Computed values

Task: estimate the PBE0 result for ordered Mo<sub>0.25</sub>W<sub>0.75</sub>Te<sub>2</sub> (space group Imm2) (+2% biaxial strain in (010), no Poisson relaxation).
Answer: calculated minimum direct band gap 1.820 eV

When unstrained CdSe (P63mc) is measured, the hole mass is 0.6 m_e (density-of-states). When unstrained CdSe (α, P63mc) is measured, the band gap is 1.74 eV (298 K).
Q: What does HSE06 hybrid DFT give for wurtzite CdSe (space group P63mc) (+6.75% shear strain between [0001] and [11-20])?
A: The calculated minimum direct band gap is 1.414 eV, the orientationally averaged effective hole mass (harmonic average) is 0.307 mₑ, the strain energy per atom is 5.769 meV/atom and the shear stress σ<sub>s</sub> is 0.942 GPa.

Q: What does HISS+SOC give for Ga<sub>7</sub>AsSb<sub>6</sub> (space group I-4m2) (same cell size and shape as In<sub>7</sub>AsSb<sub>6</sub>) (remark: doubtful: the gap is so narrow that the bands may be crossed or inverted)?
A: The calculated minimum direct band gap is 0.055 eV.

In the lab, SiO2 (P42/mnm) shows an optical gap of 8.75 eV (single crystal, 290 K, optical absorption threshold).
Task: estimate the r2SCANh result for SiO<sub>2</sub> (space group P6<sub>2</sub>22).
Answer: calculated minimum direct band gap 7.311 eV

Experiment gives C (Fd-3m) a smallest direct gap of 7.3 eV (ultraviolet reflectance with Kramers-Kronig analysis).
Task: estimate the MS2 result for M-carbon (C) (space group C2/m).
Answer: calculated minimum direct band gap 5.107 eV

Q: What does r2SCAN meta-GGA give for Li2Ge2S3 (space group C2/m) (on the lattice of Li2Ge2Se3)?
A: The calculated minimum direct band gap is 1.214 eV.

Q: What does HSE06 hybrid DFT give for CaO<sub>6</sub>Cl<sub>2</sub> (space group C2/c)?
A: The calculated minimum direct band gap is 6.744 eV.

Task: estimate the DD-RSH-CAM result for MgLa<sub>2</sub>O<sub>4</sub> (space group Cmce).
Answer: calculated minimum direct band gap 5.877 eV

Measurements on unstrained HfO2 (phase not stated) find a smallest direct gap of 5.9 eV.
Task: estimate the B1WC result for HfO<sub>2</sub> (space group Pca2<sub>1</sub>) (under uniaxial strain of -2.25% in the [001] direction, other dimensions fixed).
Answer: calculated minimum direct band gap 6.116 eV

Q: What does HSE06 hybrid DFT give for Pb2ScBiO6 (space group Fm-3m)?
A: The calculated minimum direct band gap is 3.580 eV.

Q: What does rVV10 give for orthorhombic C6H18AlCl3N2 (space group Pnma, orthorhombic) (+2% [100] uniaxial strain)?
A: The calculated minimum direct band gap is 5.711 eV.

Task: estimate the HSE06 hybrid DFT result for M'-LuTaO4 (space group P2/c) (-1.5% biaxial strain in the (010) plane).
Answer: calculated minimum direct band gap 6.070 eV

As measured, Ar (Fm-3m) has a band gap of 14.15 eV.
Q: What does HSE06+D3 give for face-centered cubic Ar?
A: The calculated minimum direct band gap is 10.18 eV.

Experimentally, Ba2BiTaO6 (R-3) has a band gap of 3.2 eV (film, 40 nm, optical absorption).
Task: estimate the CAM-B3LYP result for Ba<sub>2</sub>BiTaO<sub>6</sub> (space group C2/m) (+1.5% [001] uniaxial strain).
Answer: calculated minimum direct band gap 6.370 eV and median of the energy distribution of optical transitions 11.45 eV

Q: What does HSE06 hybrid DFT give for SrLu<sub>2</sub>HfO<sub>6</sub> (space group R-3) ((0001)-plane biaxial strain: +1%)?
A: The calculated minimum direct band gap is 5.508 eV, the strain energy per atom is 2.792 meV/atom and the ⟨σ<sub>∥</sub>⟩ (tension positive) is 3.060 GPa.

Task: estimate the DD-RSH-CAM result for LiAgMoO<sub>4</sub> (space group I-4).
Answer: calculated minimum direct band gap 6.222 eV

Q: What does evGW0@r2SCAN give for Ge<sub>4</sub>Zn<sub>2</sub>O<sub>4</sub>Br<sub>3</sub>Cl (space group P1) (at a pressure of 4 GPa)?
A: The calculated minimum direct band gap is 3.403 eV.

Q: What does HSE06 hybrid DFT give for NaAgBaFeV<sub>2</sub>O<sub>8</sub> (space group P3m1) (+2% biaxial strain in (0001), no Poisson relaxation) (remark: doubtful: a missing or small moment may come from starting with too little spin, or none)?
A: The calculated minimum direct band gap is 3.300 eV.

Task: estimate the PBEsol+D3(BJ) result for Ag<sub>2</sub>SnCl<sub>6</sub> (space group R-3).
Answer: calculated minimum direct band gap 1.806 eV

Q: What does r2SCAN meta-GGA give for Pb3Zn3SeTe5 (space group Cm) (on the lattice of Pb3Cd3SeTe5)?
A: The calculated minimum direct band gap is 0.693 eV.

When CuGaTe2 (I-42d) is measured, the band gap is 1.23 eV (chalcopyrite).
Task: estimate the B1WC result for chalcopyrite CuGaTe2 (space group I-42d).
Answer: calculated minimum direct band gap 1.238 eV

As measured, SnO2 (P42/mnm) has a band gap of 3.62 eV (300 K).
Q: What does HSE06 hybrid DFT give for SnO<sub>2</sub> (space group Fd-3m)?
A: The calculated minimum direct band gap is 3.702 eV.

Q: What does r2SCAN meta-GGA give for MgHgZn2Te4 (space group Amm2) (+2% biaxial strain in the (010) plane)?
A: The calculated minimum direct band gap is 0.749 eV.

Q: What does B1WC give for InAl<sub>5</sub>AsSb<sub>5</sub> (space group P3m1)?
A: The calculated minimum direct band gap is 1.325 eV.

Q: What does B3PW91 give for La2HfN2S2 (space group I4/mmm)?
A: The calculated minimum direct band gap is 2.186 eV.

Q: What does HSE06 hybrid DFT give for PtSe2 (space group R-3m)?
A: The calculated minimum direct band gap is 1.154 eV.

Task: estimate the HSE06 hybrid DFT result for Ca2Ni2O5 (space group P4/mmm) (+3.6% biaxial strain in the (110) plane) (remark: doubtful).
Answer: calculated minimum direct band gap 0.736 eV

Task: estimate the HSE06+D3 result for N<sub>3</sub>Cl (space group Cmc2<sub>1</sub>).
Answer: calculated minimum direct band gap 3.928 eV

When Cu3N (Pm-3m) is measured, the smallest direct gap is 1.79 eV (direct Tauc gap, N-rich film sputtered in pure N2 at 3.5 Pa, surface oxidised, transmission).
Q: What does GAM give for Cu3N (space group Pm-3m) (+3.6% shear strain between [001] and [110])?
A: The calculated minimum direct band gap is 1.321 eV.

Q: What does BLYP give for MgZn<sub>3</sub>STe<sub>3</sub> (space group Amm2) (+1% [100] uniaxial strain)?
A: The calculated minimum direct band gap is 0.599 eV.

Task: estimate the r2SCAN meta-GGA result for stannite Cu2CdSiTe4 (space group I-42m) (-4.5% biaxial strain in the (100) plane, other dimensions held).
Answer: calculated minimum direct band gap 0.940 eV

Task: estimate the r2SCAN meta-GGA result for Au<sub>2</sub>HgGeTe<sub>2</sub>S<sub>2</sub> (space group C2) (remark: doubtful: this method may have relaxed the cell to another structure than the given one).
Answer: calculated minimum direct band gap 1.337 eV